Simulation summary

Calculations on cupric molybdate-III (space group No. 2) (-1.5% biaxial strain parallel to (010)) with r2SCAN (remark: not the ground state; doubtful: two programs disagree under PBEsol) yield a lattice constant a of 4.675 Å. In experiments on CuMoO4 (P-1), a = 4.737, b = 4.872, c = 5.864 Å (crystal structure determination, on the paper's own axes).
Calculations on trigonal ordered Hf<sub>0.8</sub>Zr<sub>0.2</sub>SSe (space group No. 156) with r2SCAN+D3(BJ) yield a lattice constant a of 3.697 Å, a lattice constant c of 30.21 Å, a density of 6.318 g/cm³ and a mean distance to the nearest neighbour of 2.596 Å.
With r2SCAN, we obtain for monoclinic GeSiSnSr<sub>2</sub> (space group No. 6) a lattice constant a of 3.963 Å, a lattice constant b of 4.678 Å, a lattice constant c of 7.728 Å, a density of 4.729 g/cm³, a mean distance to the nearest neighbour of 2.848 Å and a β of the conventional cell of 104.7 °.
Calculations on orthorhombic ordered In<sub>0.5</sub>Al<sub>0.5</sub>BP<sub>2</sub> (space group No. 25) (external pressure of 5 GPa) with HSE06 yield a lattice constant a of 3.470 Å, a lattice constant b of 6.948 Å, a lattice constant c of 5.320 Å, a density of 3.720 g/cm³, a mean distance to the nearest neighbour of 2.110 Å and a shortest distance from B to its first shell of neighbours of 2.016 Å.
With r2SCAN, we obtain for tetragonal O<sub>3</sub>SnTi (space group No. 99) a lattice constant a of 3.812 Å, a density of 5.391 g/cm³, a mean distance to the nearest neighbour of 1.954 Å and a mean distance from Sn to its 8 nearest neighbours of 2.593 Å.
Calculations on TlBiTe2 (space group R3m) with HSE06 yield a lattice constant a of 4.484 Å, a lattice constant c of 24.80 Å, a density of 7.713 g/cm³ and a mean distance to the nearest neighbour of 3.202 Å. Measurements on TlBiTe2 (R-3m) find a density of 8.06 g/cm³.
With PBEsol, we obtain for triclinic Ag<sub>2</sub>AlAsS<sub>4</sub> (space group No. 1) (+1.6% biaxial strain parallel to (001)) a lattice constant a of 5.105 Å, a lattice constant b of 6.060 Å, a lattice constant c of 6.394 Å, a density of 4.368 g/cm³, a mean distance to the nearest neighbour of 2.326 Å and a shortest distance from S to its first shell of neighbours of 2.200 Å.
With r2SCAN, we obtain for monoclinic CN<sub>3</sub>Zr<sub>4</sub> (space group No. 10) a lattice constant a of 5.520 Å, a lattice constant b of 3.212 Å, a lattice constant c of 5.554 Å, a density of 7.062 g/cm³, a mean distance to the nearest neighbour of 2.301 Å and a β of the conventional cell of 90.09 °.
Calculations on IrCoCuAl3 (space group P4mm) with r2SCAN yield a lattice constant a of 2.923 Å, a lattice constant c of 8.853 Å, a density of 8.686 g/cm³, a mean distance to the nearest neighbour of 2.518 Å and a mean distance from Co to its 8 nearest neighbours of 2.475 Å.
With PBEsol, we obtain for GeO2 (space group I-4) a lattice constant a of 9.018 Å, a lattice constant c of 5.058 Å, a density of 3.379 g/cm³ and a mean distance to the nearest neighbour of 1.753 Å. When GeO2 (tetragonal, P42/mnm) is measured, the density is 6.24 g/cm³.
With r2SCAN, we obtain for chalcopyrite silver aluminum diselenide (-1% axial strain in the [001] direction) a lattice constant a of 6.026 Å, a lattice constant c of 10.82 Å, a density of 4.949 g/cm³, a mean distance to the nearest neighbour of 2.463 Å, a shortest distance from Ag to its first shell of neighbours of 2.665 Å and a longest distance from Ag to its first shell of neighbours of 2.665 Å. When unstrained AgAlSe2 (chalcopyrite, I-42d) is measured, a = 5.956, c = 10.75 Å and the density is 5.07 g/cm³ (X-ray).
With r2SCAN, we obtain for marcasite-type ruthenium diarsenide (+1% axial strain in the [001] direction) a lattice constant a of 5.418 Å, a lattice constant b of 6.201 Å, a lattice constant c of 3.031 Å, a density of 8.183 g/cm³, a mean distance to the nearest neighbour of 2.456 Å and a shortest distance from As to its first shell of neighbours of 2.456 Å. Experiment gives RuAs2 (Pnnm) a = 5.428, b = 6.183, c = 2.969 Å (diffraction, on the paper's own axes). Experiment gives unstrained RuAs2 (loellingite, Pnnm) a density of 8.364 g/cm³ (298 K).
With r2SCAN, we obtain for cubic InMn<sub>4</sub>Nb (space group No. 216) a lattice constant a of 7.409 Å, a density of 6.982 g/cm³ and a mean distance to the nearest neighbour of 2.743 Å.
Calculations on tetragonal AgAlS<sub>4</sub>Si (space group No. 82) (+0.5% biaxial strain parallel to (001)) with r2SCAN yield a lattice constant a of 5.761 Å, a lattice constant c of 9.366 Å, a density of 3.111 g/cm³, a mean distance to the nearest neighbour of 2.213 Å, a shortest distance from Si to its first shell of neighbours of 2.134 Å and a longest distance from Si to its first shell of neighbours of 2.134 Å.
With r2SCAN, we obtain for trigonal BGaNP (space group No. 156) a lattice constant a of 3.189 Å, a lattice constant c of 5.360 Å, a density of 4.415 g/cm³, a mean distance to the nearest neighbour of 1.780 Å, a shortest distance from P to its first shell of neighbours of 1.981 Å and a longest distance from P to its first shell of neighbours of 1.981 Å.
Calculations on rhombohedral ordered In<sub>0.2</sub>Al<sub>0.8</sub>As<sub>0.2</sub>Sb<sub>0.8</sub> (space group No. 160) (-0.75% axial strain in the [11-20] direction) with r2SCAN yield a lattice constant a of 4.351 Å, a lattice constant c of 53.45 Å, a density of 4.483 g/cm³, a mean distance to the nearest neighbour of 2.625 Å, a shortest distance from Sb to its first shell of neighbours of 2.655 Å and a longest distance from Sb to its first shell of neighbours of 2.816 Å.
Calculations on trigonal CdHg<sub>5</sub>S<sub>2</sub>Te<sub>4</sub> (space group No. 156) with r2SCAN yield a lattice constant a of 4.497 Å, a lattice constant c of 22.03 Å, a density of 7.271 g/cm³ and a mean distance to the nearest neighbour of 2.718 Å.
Calculations on monoclinic K<sub>2</sub>SbTe<sub>4</sub>Y (space group No. 10) with r2SCAN yield a lattice constant a of 7.826 Å, a lattice constant b of 4.490 Å, a lattice constant c of 8.562 Å, a density of 4.625 g/cm³, a mean distance to the nearest neighbour of 3.208 Å and a β of the conventional cell of 107.5 °.
Calculations on rhombohedral ordered Sn<sub>0.5</sub>Ge<sub>0.5</sub>S<sub>0.25</sub>Te<sub>0.75</sub> (space group No. 160) (+1.5% biaxial strain parallel to (0001)) with r2SCAN yield a lattice constant a of 4.296 Å, a lattice constant c of 43.52 Å, a density of 5.712 g/cm³, a mean distance to the nearest neighbour of 2.868 Å, a shortest distance from Sn to its first shell of neighbours of 2.757 Å and a longest distance from Sn to its first shell of neighbours of 3.423 Å.
Calculations on rhombohedral Pb<sub>4</sub>Se<sub>2</sub>SnTe<sub>3</sub> (space group No. 160) with PBEsol yield a lattice constant a of 4.437 Å, a lattice constant c of 54.32 Å, a density of 8.004 g/cm³ and a mean distance to the nearest neighbour of 3.113 Å.
Calculations on rhombohedral S<sub>2</sub>Sb<sub>2</sub>Te (space group No. 160) with r2SCAN+rVV10 yield a lattice constant a of 4.027 Å, a lattice constant c of 28.70 Å, a density of 5.381 g/cm³ and a mean distance to the nearest neighbour of 2.828 Å.
Calculations on Cu2SnCl6 (space group R3) (-1.5% biaxial strain in the (0001) plane) with r2SCAN+D3(BJ) yield a lattice constant a of 6.259 Å, a lattice constant c of 17.79 Å, a density of 3.785 g/cm³, a mean distance to the nearest neighbour of 2.239 Å, a shortest distance from Cl to its first shell of neighbours of 2.207 Å and a longest distance from Cl to its first shell of neighbours of 2.212 Å.
With r2SCAN, we obtain for monoclinic F<sub>7</sub>SrTa (space group No. 11) a lattice constant a of 4.874 Å, a lattice constant b of 7.218 Å, a lattice constant c of 6.718 Å, a density of 5.658 g/cm³, a mean distance to the nearest neighbour of 2.013 Å and a β of the conventional cell of 94.30 °. Experimentally, it has a = 4.875, b = 7.196, c = 6.722 Å (cell quoted from ICSD 417254, on the paper's own axes).
With r2SCAN, we obtain for rhombohedral perovskite CuLaO<sub>3</sub> a lattice constant a of 5.487 Å, a lattice constant c of 13.18 Å, a density of 7.263 g/cm³, a mean distance to the nearest neighbour of 2.052 Å, a shortest distance from Cu to its first shell of neighbours of 1.945 Å and a longest distance from Cu to its first shell of neighbours of 1.945 Å. When it is measured, a = 5.499, c = 13.217 Å (trigonal).
With r2SCAN+D3(BJ), we obtain for monoclinic Ga<sub>3</sub>In<sub>3</sub>SSe<sub>5</sub> (space group No. 8) (+0.5% biaxial strain parallel to (001)) a lattice constant a of 16.87 Å, a lattice constant b of 3.865 Å, a lattice constant c of 12.05 Å, a density of 5.047 g/cm³, a mean distance to the nearest neighbour of 2.489 Å and a shortest distance from S to its first shell of neighbours of 2.360 Å.
With PBEsol, we obtain for wurtzite zinc telluride a lattice constant a of 4.280 Å, a lattice constant c of 7.046 Å, a density of 5.734 g/cm³, a mean distance to the nearest neighbour of 2.627 Å and a mean distance from Zn to its 4 nearest neighbours of 2.628 Å. In experiments on it, a = 4.27, c = 6.99 Å (diffraction). In experiments on ZnTe (zincblende, F-43m), the density is 5.64 g/cm³.
With r2SCAN, we obtain for rock-salt calcium monoselenide a lattice constant a of 5.943 Å, a density of 3.767 g/cm³, a mean distance to the nearest neighbour of 2.971 Å, a shortest distance from Se to its first shell of neighbours of 2.971 Å and a longest distance from Se to its first shell of neighbours of 2.971 Å. Measurements on it find a = 5.92 Å (cF8) and a density of 3.82 g/cm³.
With r2SCAN, we obtain for orthorhombic AuTa<sub>4</sub> (space group No. 69) (-2% biaxial strain parallel to (010)) a lattice constant a of 3.363 Å, a lattice constant b of 4.654 Å, a lattice constant c of 22.32 Å, a density of 17.51 g/cm³, a mean distance to the nearest neighbour of 2.781 Å and a shortest distance from Ta to its first shell of neighbours of 2.777 Å.
Calculations on NbSe2I2 (space group C2/m) with HSE06+D3 yield a lattice constant a of 7.120 Å, a lattice constant b of 11.99 Å, a lattice constant c of 7.633 Å, a density of 5.494 g/cm³, a mean distance to the nearest neighbour of 2.613 Å and a β of the conventional cell of 110.6 °.
Calculations on rhombohedral ordered Pd<sub>3</sub>Te<sub>1.5</sub>Se<sub>0.5</sub> (space group No. 146) with r2SCAN yield a lattice constant a of 6.722 Å, a lattice constant c of 15.99 Å, a density of 8.761 g/cm³ and a mean distance to the nearest neighbour of 2.611 Å.
Calculations on monoclinic SeTeW (space group No. 12) (-3% biaxial strain parallel to (100)) with r2SCAN+D3(BJ) yield a lattice constant a of 15.18 Å, a lattice constant b of 3.256 Å, a lattice constant c of 6.048 Å, a density of 9.413 g/cm³, a mean distance to the nearest neighbour of 2.595 Å and a shortest distance from Te to its first shell of neighbours of 2.788 Å.
Calculations on rhombohedral Ca<sub>2</sub>N<sub>4</sub>SeSr<sub>6</sub> (space group No. 160) (+0.8% biaxial strain parallel to (0001)) with HSE06 yield a lattice constant a of 7.828 Å, a lattice constant c of 19.84 Å, a density of 3.506 g/cm³, a mean distance to the nearest neighbour of 2.576 Å, a shortest distance from Ca to its first shell of neighbours of 2.480 Å and a longest distance from Ca to its first shell of neighbours of 2.693 Å.